Calculated properties

1. In2Ga6TeSe7 in P3m1: DFT (LDA) computed smallest direct gap 0.221 eV
2. Sb4S2TeSeI4 in Pm, +1.2% shear strain between [010] and [100]: PBE+D4 computed smallest direct gap 1.069 eV
3. PbSb2O6-type SrSb2O6: HSE06@PBE computed smallest direct gap 4.663 eV
4. Ga4AlAs4Sb in Imm2, -2.4% uniaxial strain along [001]: DFT (r2SCAN) computed smallest direct gap 0.601 eV
5. orthorhombic GeS in Pnma: LDA (VWN) computed smallest direct gap 1.088 eV; vs expt.: smallest direct gap = 1.59 eV (single crystal, 295 K, photoreflectance)
6. h-BN, -0.8% uniaxial strain along [1-100]: rev-vdW-DF2 computed smallest direct gap 3.546 eV; vs expt.: BN (hexagonal (layered), P63/mmc): smallest direct gap = 6.42 eV (film, 300 K, photocurrent excitation spectroscopy)
7. Hf2ZrTiSe8 in P-3m1, +2.4% biaxial strain in the (0001) plane, other dimensions held: DFT (LDA) (remark: doubtful: the gap is so narrow that the bands may be crossed or inverted) computed smallest direct gap 0.125 eV
8. Sc5InN6 in C2/m, +0.5% biaxial strain in the (100) plane: DFT (r2SCAN) computed smallest direct gap 1.657 eV
9. ordered MoS0.25Se1.75 in Cm, at 2 GPa: r2SCAN+rVV10 computed smallest direct gap 1.321 eV
10. ordered In0.5Al0.5P in P3m1, +3% uniaxial strain along [1-100]: HSE06@PBE computed smallest direct gap 1.944 eV; vs expt.: In0.5Al0.5P (zincblende random alloy, F-43m): smallest direct gap = 2.6 eV (film, low-temperature optical absorption)
11. ordered In0.5Ga0.5N in P63mc: vdW-DF2 computed smallest direct gap 0.314 eV; vs expt.: In0.5Ga0.5N (alloy, wurtzite, P63mc): band gap = 1.75 eV (film, 295 K, optical absorption)
12. AuBiSbCl in R3m, at 1 GPa: PBE+D3(BJ) computed smallest direct gap 0.812 eV